formula  space group  system  method  remark  result  observed
tetragonal La-Y-Cd compound La2YCd  P4/mmm  -  SCAN+rVV10  -  Fermi-surface average of v_F 2.725 10⁵ m/s  -
ZrSn2S2Se4  P-3m1  -  DFT-r2SCAN  -  theoretical lowest direct bandgap 1.223 eV  -
cubic Li-Ni compound LiNi7  Fm-3m  in the unit cell of PtNi7  DFT-HSE06  -  DOS near E_F (about ±0.2 eV) 0.204 states/eV per atom; spin polarisation in the vicinity of the Fermi level 7.05 %; maximum local spin moment 1.096 Bohr magnetons  -
tetragonal potassium lithium zinc telluride KLiZnTe2  I-4m2  -  DFT-PBEsol  -  V/N 27.7 A^3/atom  -
trigonal InGa7Se6S2  P3m1  P = 2 GPa  rVV10  -  wavenumber of the lowest-lying optical phonon at the Brillouin zone centre (negative if imaginary) 17.26 cm-1  -
orthorhombic Mg-Ru-Ga compound Mg2RuGa  Imm2  -  DFT-PBEsol  -  intrinsic resistivity at 300 K 24.7 micro-ohm cm  -
monoclinic nickel platinum boride NiPt2B3  C2/m  -  DFT-r2SCAN  -  crystal density 12.52 g cm⁻³; nearest-neighbor distance averaged over all atoms 1.960 Å; length of lattice vector a 5.121 Å; b lattice parameter 8.866 Å; unit-cell parameter c 5.853 Å; angle between the a and c axes of the conventional cell 106.0 °  -
triclinic AlPOTeSe2  P1  -  DFT-r2SCAN  -  E_f -0.86 eV/atom  -
Ga2Al2NP3  C2  -  PET-OMAD-S (machine-learned potential)  -  wavenumber of the lowest-lying optical phonon at the Brillouin zone centre (negative if imaginary) 117.0 cm-1  -
monoclinic NaInAs2O7  C2  -  optB88-vdW  doubtful: it includes the strain energy of another functional's geometry  E_f -1.60 eV/atom  -
tetragonal Sr-Ti-Ir compound SrTi2Ir3  P4/mmm  -  DFT-HSE06  -  compression modulus 154 GPa  -
cubic Ca6ZrSe2S6  Fm-3m  -  LDA (VWN)  -  theoretical energy band gap 1.93 eV  -
rhombohedral hafnium disulfide  R-3m  -  HSE06+D3  -  theoretical energy band gap 1.85 eV  HfS2 (1T octahedral layered, P-3m1): band gap = 1.96 eV
SrCaMgAsSb  Cmc21  -  DFT-PBEsol  doubtful  static dielectric constant κ 16.4  -
trigonal Li3YSc2S3Te3  P31m  -0.8% isotropic strain within the (10-10) plane  DFT-PBEsol  -  wavenumber of the lowest-lying optical phonon at the Brillouin zone centre (negative if imaginary) 57.37 cm-1  -
tetragonal Ti-Ni-Pd compound TiNiPd2  P4/mmm  P = 6 GPa  EAM (force field)  -  wavenumber of the lowest-lying optical phonon at the Brillouin zone centre (negative if imaginary) 131.6 cm-1  -
tetragonal Sc-Co-Pd compound Sc2CoPd  P4/mmm  -  HISS  -  total magnetic moment per atom 0.17 μ_B/atom  -
monoclinic calcium hafnium zirconium nitride Ca3HfZr2N6  C2/m  -  DFT-HSE06  -  average distance from Hf to its 6 nearest neighbors 2.237 Å; average distance from Zr to its 6 nearest neighbors 2.247 Å  -
tetragonal In4N2PAs  I-4  +3% isotropic strain within the (001) plane  DFT-HSE06  -  V/N 20.7 A^3/atom  -
Ca3In2Ge  Cmmm  -  DFT-HSE06  -  theoretical energy band gap 0.00 eV  -
Ag2HfCl6  P-31m  -  r2SCAN+rVV10  doubtful  direction-averaged hole mass m_h (harmonic mean) 1.881 m_0  -
rhombohedral yttrium scandium aluminum nitride Y2ScAlN4  R3m  -  PET-OMAD-S (machine-learned potential)  -  compression modulus 186 GPa  -
rhombohedral calcium zinc selenide CaZnSe2  R-3m  -  SevenNet-l3i5 (machine-learned potential)  -  elastic stiffness c11 78.23 GPa; elastic stiffness c12 60.12 GPa; elastic stiffness c13 38.42 GPa; elastic stiffness c33 114.3 GPa; elastic stiffness c44 10.80 GPa  -
tetragonal lanthanum platinum arsenide LaPtAs  I4_1md  +3% isotropic strain within the (110) plane  DFT-r2SCAN  -  wavenumber of the lowest-lying optical phonon at the Brillouin zone centre (negative if imaginary) 34.63 cm-1  -